DFT results

[MACE-MPA-0 (machine-learned potential)] Ge4TeS3 [Pm-3m]: V/N = 22.1 Å³ per atom
[r2SCAN] Fe7Nb6 [R-3m] (remark: doubtful): V/N = 14.5 Å³ per atom
[PET-OMat-S (machine-learned potential)] Ga2InPSb2 [I-4m2]: V/N = 28.8 Å³ per atom
[r2SCAN+rVV10] ScBaO2F [P4/mmm]: V/N = 14.4 Å³ per atom
[PBE] GaInNAs [R3m]: V/N = 19.7 Å³ per atom
[LDA] CuCs3O [P63/mmc]: V/N = 34.5 Å³ per atom
[PBEsol] hexagonal-diamond Ge: V/N = 23.1 Å³ per atom; vs expt.: Ge (Fd-3m): volume 22.63 Å³/atom (diffraction)
[r2SCAN] Sn3Se2Te [Immm]: V/N = 28.9 Å³ per atom
[PBE] AlNiLaSb [Pmn21]: V/N = 22.6 Å³ per atom
[CHGNet 0.3.0 (machine-learned potential)] WTiAgNaO6 [R3]: V/N = 11.9 Å³ per atom
[PBEsol] MgZn3S3Se [Pm]: V/N = 20.8 Å³ per atom
[PBE] NbTa3 [Fm-3m]: V/N = 18.2 Å³ per atom
[r2SCAN] In3AlN4 [Pm-3m]: V/N = 11.8 Å³ per atom
[GFN1-xTB (tight binding)] ZrW2TaSe6S2 [Pm] (remark: doubtful: it relaxed to a cell whose proportions differ from the given one's by over 8%): V/N = 19.2 Å³ per atom
[PBEsol] CO2 [P3121]: V/N = 7.1 Å³ per atom; vs expt.: CO2 (Pa-3): volume 14.82 Å³/atom (150 K, diffraction)
[PBEsol] AlB2P2As [Imm2]: V/N = 14.9 Å³ per atom
[PBEsol] ZnCuS2 [P3m1]: V/N = 18.1 Å³ per atom
[PBEsol] Mo2As2O [R-3m]: V/N = 19.6 Å³ per atom
[MACE-MPA-0 (machine-learned potential)] GaScN2 [Pmmn]: V/N = 10.6 Å³ per atom
[PBE+D3(BJ)] WMo3Se6Te2 [Pm]: V/N = 20.9 Å³ per atom
[PBEsol] Al6YLa [P-6m2]: V/N = 20.4 Å³ per atom
[PBE] Sc2GaN3 [P-3m1]: V/N = 10.9 Å³ per atom
[PET-MAD-S 1.6+D3(BJ) (machine-learned potential)] TaNO [C2/m]: V/N = 13.3 Å³ per atom; vs expt.: volume 13.51 Å³/atom (diffraction)
[PET-OMat-S (machine-learned potential)] GaInAsSb [R3m]: V/N = 30.2 Å³ per atom
[PET-MAD-S 1.6 (machine-learned potential)] AuCu3-type Ga3Lu: V/N = 17.9 Å³ per atom; vs expt.: volume 18.11 Å³/atom (diffraction)
[PET-OMAD-S (machine-learned potential)] Al4Sb3As [P-43m]: V/N = 27.5 Å³ per atom
[PBE] HgCd3Se4 [P-43m]: V/N = 30.1 Å³ per atom
[r2SCAN+D3(BJ)-ATM] Ga2PSb [R3m]: V/N = 24.1 Å³ per atom
[LDA] 1T-SnSe2: V/N = 24.7 Å³ per atom; vs expt.: volume 25.74 Å³/atom (diffraction)
[PBE] VTiO4 [I-4m2]: V/N = 11.3 Å³ per atom
[MACE-MPA-0+D3(BJ) (machine-learned potential)] MgGaInO4 [R3m]: V/N = 11.8 Å³ per atom
[PBEsol] Na5KSb2 [P3m1]: V/N = 30.8 Å³ per atom